DFT results

| Compound | Symmetry | System | Theory | Remark | Result | experiment |
|---|---|---|---|---|---|---|
| alpha-Cr | - | - | PET-OMat-S (machine-learned potential) | - | bulk modulus K 204 GPa | bulk modulus = 160 GPa (298 K) |
| SbSBr | Pnma | (010)-plane biaxial strain: -2% | PBE+D3(BJ) | - | volume per atom 25.3 Å³/atom | unstrained SbSBr (Pnma): volume = 26.01 Å³/atom (diffraction) |
| Ag2PbAsI | P3m1 | - | PBE+D3 | - | bulk modulus K 34 GPa | - |
| rubidium silver iodide (RbAgI2) | P-3m1 | at 1 GPa | WC | without LO-TO splitting | maximum zone-center phonon frequency (no LO-TO splitting) 108 cm-1 | - |
| titanium silicide (TiSi) | Cmmm | (010)-plane biaxial strain: +0.8% | r²SCAN | - | calculated energy band gap 0.00 eV | unstrained TiSi (Pnma): band gap = 0 eV (metallic, no gap) |
| lanthanum yttrium lutetium oxide (La2YLuO6) | P3m1 | at 1.5 GPa | revTPSS | - | calculated direct band gap 3.658 eV | - |
| ordered Sn0.5Ge0.25Si0.25O2 | C2 | (001)-plane biaxial strain: -0.5% | GGA-PBE | doubtful | hole effective mass (harmonic mean over directions) 4.029 m_e | - |
| intermetallic TbZn2Ga | Fm-3m | - | GGA-PBEsol | - | average DOS within approximately ±0.2 eV of the Fermi level 1.883 states/eV per atom; Fermi velocity averaged over the Fermi surface 1.326 10⁵ m/s; spin polarisation near the Fermi level -80.25 %; maximum local spin moment 5.661 μB | - |
| ZrGe2SiO8 | Cmmm | - | r²SCAN | - | total energy with respect to the Cmm2-ordered phase -16.17 meV atom⁻¹ | - |
| copper titanium sulfide (Cu4TiS4) | I-42m | at 20 GPa | DFT-LDA | - | volume per atom 14.1 Å³/atom | - |
| ordered Sr0.5Ca0.5Zr0.5Ti0.5O3 | F-43m | - | GGA-PBE | - | volume per atom 13.1 Å³/atom | - |
| fluorite-type PtAl2 | Fm-3m | +2% (001) biaxial strain, out-of-plane dimension fixed | RPBE | without LO-TO splitting | maximum zone-center phonon frequency (no LO-TO splitting) 271 cm-1 | - |
| ordered Sn0.5Ge0.25Si0.25 | Pmm2 | (100)-plane biaxial strain: +0.75% | rSCAN | - | average DOS within approximately ±0.2 eV of the Fermi level 0.039 states/eV per atom | - |
| Al3PAs2 | Imm2 | - | GFN1-xTB (tight binding) | - | GH 31.85 GPa; polycrystalline Young's modulus (Hill) 82.71 GPa; polycrystalline Poisson's ratio ν (Hill average) 0.298; empirically estimated Vickers hardness 4.810 GPa; longitudinal sound velocity vl (polycrystalline) 5.734 km/s; polycrystalline shear wave velocity 3.075 km/s | - |
| cesium cadmium lead fluoride (Cs2CdPbF6) | Fm-3m | - | DFT-LDA | - | volume per atom 18.9 Å³/atom | - |
| LiHg5O3F5 | R3m | lattice fixed to that of LiCd5O3F5 | DFT-LDA | - | calculated energy band gap 0.00 eV | - |